PBEsol gives β-TeO3 (-3% biaxial strain parallel to (0001)) (remark: doubtful: two programs disagree under PBEsol) an average lattice thermal conductivity at 300 K of 54.44 W m⁻¹ K⁻¹, a phonon thermal conductivity perpendicular to the c-axis at 300 K of 45.88 W m⁻¹ K⁻¹, a c-axis κ_lat at 300 K of 71.55 W m⁻¹ K⁻¹ and a κ_l,avg (300 K, no isotope scattering) of 56.46 W m⁻¹ K⁻¹. PBEsol gives ordered MgSe0.5S0.5 (space group P-4m2, #115) (1/1 SL) an average lattice thermal conductivity at 300 K of 15.19 W m⁻¹ K⁻¹, a phonon thermal conductivity perpendicular to the c-axis at 300 K of 16.39 W m⁻¹ K⁻¹, a c-axis κ_lat at 300 K of 12.80 W m⁻¹ K⁻¹ and a κ_l,avg (300 K, no isotope scattering) of 16.09 W m⁻¹ K⁻¹. PET-MAD-S 1.6+D3(BJ) (machine-learned potential) gives Al2S3 (space group I41md) an average lattice thermal conductivity at 300 K of 8.701 W m⁻¹ K⁻¹, a phonon thermal conductivity perpendicular to the c-axis at 300 K of 8.686 W m⁻¹ K⁻¹, a c-axis κ_lat at 300 K of 8.733 W m⁻¹ K⁻¹ and a κ_l,avg (300 K, no isotope scattering) of 8.752 W m⁻¹ K⁻¹. Experiment gives GaP (F-43m) a thermal conductivity of 110 W/(m K) (zincblende, 298 K). r²SCAN predicts that zinc-blende GaP (space group F-43m) has an average lattice thermal conductivity at 300 K of 102.9 W m⁻¹ K⁻¹ and a κ_l,avg (300 K, no isotope scattering) of 114.2 W m⁻¹ K⁻¹. PET-OMat-S (machine-learned potential) predicts that Al4N3P (space group P-43m, #215) (P = 12 GPa) has an average lattice thermal conductivity at 300 K of 66.71 W m⁻¹ K⁻¹ and a κ_l,avg (300 K, no isotope scattering) of 66.73 W m⁻¹ K⁻¹. PET-OMAD-S (machine-learned potential) gives Al3P2As (space group Imm2, #44) (-1.6% biaxial strain parallel to (001)) an average lattice thermal conductivity at 300 K of 39.38 W m⁻¹ K⁻¹ and a κ_l,avg (300 K, no isotope scattering) of 39.38 W m⁻¹ K⁻¹. PET-MAD-S 1.6 (machine-learned potential) gives ordered Mg0.5Zn0.5O (space group C2/m, #12) an average lattice thermal conductivity at 300 K of 8.920 W m⁻¹ K⁻¹ and a κ_l,avg (300 K, no isotope scattering) of 9.063 W m⁻¹ K⁻¹. r²SCAN predicts that Na4BrCl3 (space group Pm-3m) has an average lattice thermal conductivity at 300 K of 3.188 W m⁻¹ K⁻¹ and a κ_l,avg (300 K, no isotope scattering) of 3.206 W m⁻¹ K⁻¹. PET-OMAD-S (machine-learned potential) predicts that Si7C (space group P-4m2, #115) has an average lattice thermal conductivity at 300 K of 38.91 W m⁻¹ K⁻¹, a phonon thermal conductivity perpendicular to the c-axis at 300 K of 42.45 W m⁻¹ K⁻¹, a c-axis κ_lat at 300 K of 31.82 W m⁻¹ K⁻¹ and a κ_l,avg (300 K, no isotope scattering) of 40.02 W m⁻¹ K⁻¹. When MgO (Fm-3m) is measured, the thermal conductivity is 34.3 W/(m K) (ceramic, 293 K, 3-7% porosity) and the thermal conductivity is 60 W/(m K) (295 K). When MgO (cubic, Fm-3m) is measured, the thermal conductivity is 36 W/(m K). r²SCAN predicts that B4 MgO has an average lattice thermal conductivity at 300 K of 111.2 W m⁻¹ K⁻¹, a phonon thermal conductivity perpendicular to the c-axis at 300 K of 102.9 W m⁻¹ K⁻¹, a c-axis κ_lat at 300 K of 127.9 W m⁻¹ K⁻¹ and a κ_l,avg (300 K, no isotope scattering) of 123.8 W m⁻¹ K⁻¹. r²SCAN predicts that LiLaNI (space group R3m) has an average lattice thermal conductivity at 300 K of 2.765 W m⁻¹ K⁻¹, a phonon thermal conductivity perpendicular to the c-axis at 300 K of 3.670 W m⁻¹ K⁻¹, a c-axis κ_lat at 300 K of 0.956 W m⁻¹ K⁻¹ and a κ_l,avg (300 K, no isotope scattering) of 2.768 W m⁻¹ K⁻¹. PET-OMat-S+D3(BJ) (machine-learned potential) predicts that AlB4N5 (space group R3m) (+1% biaxial strain in the (0001) plane) has an average lattice thermal conductivity at 300 K of 167.9 W m⁻¹ K⁻¹, a phonon thermal conductivity perpendicular to the c-axis at 300 K of 216.3 W m⁻¹ K⁻¹ and a κ_l,avg (300 K, no isotope scattering) of 200.8 W m⁻¹ K⁻¹. PBEsol gives CuAu-ordered Ga0.5Al0.5N (remark: doubtful: two programs disagree under PBEsol) an average lattice thermal conductivity at 300 K of 132.8 W m⁻¹ K⁻¹ and a c-axis κ_lat at 300 K of 106.7 W m⁻¹ K⁻¹. r²SCAN predicts that YTeF (space group P-6m2, #187) (remark: doubtful: two programs disagree under PBEsol) has an average lattice thermal conductivity at 300 K of 4.845 W m⁻¹ K⁻¹, a phonon thermal conductivity perpendicular to the c-axis at 300 K of 4.337 W m⁻¹ K⁻¹ and a κ_l,avg (300 K, no isotope scattering) of 4.934 W m⁻¹ K⁻¹. r²SCAN gives LiMg2NTe (space group P4/mmm, #123) an average lattice thermal conductivity at 300 K of 6.156 W m⁻¹ K⁻¹, a phonon thermal conductivity perpendicular to the c-axis at 300 K of 6.981 W m⁻¹ K⁻¹, a c-axis κ_lat at 300 K of 4.507 W m⁻¹ K⁻¹ and a κ_l,avg (300 K, no isotope scattering) of 6.430 W m⁻¹ K⁻¹. r²SCAN gives scheelite-type BaMoO4 (space group I41/a, #88) an average lattice thermal conductivity at 300 K of 2.599 W m⁻¹ K⁻¹, a phonon thermal conductivity perpendicular to the c-axis at 300 K of 2.770 W m⁻¹ K⁻¹, a c-axis κ_lat at 300 K of 2.256 W m⁻¹ K⁻¹ and a κ_l,avg (300 K, no isotope scattering) of 2.618 W m⁻¹ K⁻¹.